DFT results

At the sX-LDA level, Na2InGaS4 in Amm2 shows a calculated smallest direct gap of 2.064 eV. According to HSE06 hybrid DFT, Mn2FeCoC4 in I-4 (ε_[001] = -3.6%, uniaxial) has a magnetic moment of 0.7 μB per atom. According to r2SCAN meta-GGA, C3H9Br2IO in C2/c (remark: doubtful) has a hole mass (harmonic mean over directions) of 2.729 m_e. At the HSE06 hybrid DFT level, cubic K3AlF6 ((001) biaxial strain, ε = -1%) shows a volume of 16 Å³ per atom. At the DFT (PBEsol) level, Cs2Ag2ZrSe4 in C222 (50% unlike-species pairs, C222 ordering) shows a volume of 30 Å³ per atom. At the DFT (PBEsol) level, Sn3Ge12C in P3m1 shows a volume of 24 Å³ per atom. At the HSE06 hybrid DFT level, VO in R-3m (started as R-3m) shows a volume of 9 Å³ per atom. When VO (Fm-3m) is measured, the volume is 8.57 Å³/atom (diffraction). At the r2SCAN meta-GGA level, ordered Ta2.75Nb0.25Cr in Pm-3m shows a volume of 16 Å³ per atom. According to LDA (VWN), MnIrCoPb in F-43m (constrained to the MnIrCoGe lattice) has a magnetic moment of 1.2 μB per atom. According to DFT (PBEsol), Zn4SnGeO8 in C2/m has a calculated band gap of 1.0 eV. According to BEEF-vdW, Rb2K2CdP2 in R-3m has a lowest optical phonon at the zone centre (negative if imaginary) of 43.36 cm⁻¹. According to DD-r2SCANH, Cs2ScAgCl6 in Fm-3m has a calculated band gap of 6.5 eV. At the DD-RSH-CAM level, Bi2WO6 in Aea2 (+2% biaxial strain parallel to (100), zero out-of-plane strain) shows a calculated smallest direct gap of 4.512 eV. According to DFT (PBEsol), Ru5Ni2Sn4 in P3m1 has a volume of 16 Å³ per atom. According to HSE06 hybrid DFT, N-Nb2O5 in C2/m has a calculated band gap of 3.2 eV. As measured, Nb2O5 (U3O8 type) has a band gap of 3.3 eV. According to AM05, Pb2TiO4 in I4/mmm has a volume of 14 Å³ per atom.